* ZrTi3O8 (C222), +2.4% biaxial strain in the (010) plane: HSE03 calculated smallest direct gap 3.276 eV
* CdCuO2 (R3m), uniaxial [0001] strain of -0.5%: optB86b-vdW (remark: doubtful) energy relative to the unstrained cell 0.166 meV/atom, uniaxial stress, positive in tension -0.491 GPa
* InAlN2 (P3m1), +4.5% biaxial strain in (0001), no Poisson relaxation: HSE06@PBE calculated band gap 1.6 eV [measured: Al0.5In0.5N (alloy, wurtzite, P63mc): optical gap = 2.56 eV (film, sputtered on sapphire, degenerate n-type 10^20-10^21 cm-3, Burstein-Moss shifted)]
* BaMg2Pb2 (P4/nmm), -0.75% biaxial strain in the (001) plane: PET-OMat-S (machine-learned potential) volume 31 Å³/atom [measured: unstrained BaMg2Pb2 (P4/nmm): volume = 30.27 Å³/atom (diffraction)]
* PtNi (P-6m2): GGA-PBEsol density 16.14 g/cm³, mean distance to the nearest neighbour 2.603 Å, lattice constant a 2.685 Å, lattice constant c 4.183 Å, mean distance from the Pt site to its 12 nearest neighbours 2.644 Å
* Fe8Co7Ni (P4/mmm), -3% biaxial strain in the (001) plane: r2SCAN+rVV10 magnetic moment 2.3 μB/atom
* Cu (copper): revPBE bulk modulus 127 GPa [measured: bulk modulus = 142 GPa (0 K)]
* magnesite (magnesium carbonate) (R-3c), biaxial ε_∥ = +2%, (0001) plane: HSE06@PBE calculated band gap 7.1 eV
* B2 nickel monoaluminide: r2SCAN meta-GGA volume 12 Å³/atom [measured: volume = 11.96 Å³/atom (diffraction)]
* ThRu2Ge2 (I4/mmm): r2SCAN meta-GGA density 10.55 g/cm³, mean distance to the nearest neighbour 2.611 Å, lattice constant a 4.287 Å, lattice constant c 9.920 Å, mean distance from the Ru site to its 4 nearest neighbours 2.444 Å
* TiGaSb (Fdd2): DFT-LDA (remark: doubtful: it includes the strain energy of another functional's geometry) formation energy -0.4 eV/atom
* wurtzite gallium antimonide (P63mc), uniaxial [11-20] strain of -1.2%: r2SCAN meta-GGA energy relative to the unstrained cell 1.287 meV/atom, uniaxial stress, positive in tension -1.147 GPa